Benchmark for HfTe5 (Cmcm)

Lattice thermal conductivity at 300 K. Calculations give 2.3 W/(m K) with r²SCAN+rVV10. Measurements give 0.41 W/(m K) (thermal conductivity, single crystal, along b, 295 K, time-domain thermoreflectance).

Volume. Calculations give 31.69 Å³/atom with DFT (LDA), 33.63 Å³/atom with r²SCAN+rVV10, 33.22 Å³/atom with optB86b-vdW, 33.46 Å³/atom with r²SCAN+D3(BJ), 31.47 Å³/atom with SevenNet-0+D3(BJ) (machine-learned potential), 35.35 Å³/atom with DFT-r2SCAN, 34.13 Å³/atom with r²SCAN+D4, 29.32 Å³/atom with PET-OMAD-S+D3(BJ) (machine-learned potential), 33.02 Å³/atom with vdW-DF3-opt2, 33.1 Å³/atom with PET-MAD-S 1.6+D3(BJ) (machine-learned potential), 33.17 Å³/atom with SCAN+rVV10, 33.31 Å³/atom with rev-vdW-DF2, 36.13 Å³/atom with BEEF-vdW and 32.44 Å³/atom with MACE-MPA-0+D3(BJ) (machine-learned potential). Measurements give 32.95 Å³/atom (diffraction).

Band gap. Calculations give 0.00 eV with DFT-r2SCAN, 0.00 eV with DFT-PBE, 0.00 eV with DFT (LDA), 0.00 eV with DFT-PBEsol, 0.00 eV with RPBE, 0.00 eV with optB86b-vdW, 0.00 eV with HSE06+D3(BJ), 0.00 eV with r²SCAN+D4, 0.38 eV with B3LYP, 0.00 eV with DFT-HSE06, 0.00 eV with SCAN+rVV10, 0.00 eV with PBE+D3(BJ), 0.00 eV with rVV10 and 0.00 eV with r²SCAN+D3(BJ). Experiment gives 0.03 eV (single crystal, Arrhenius fit of resistivity).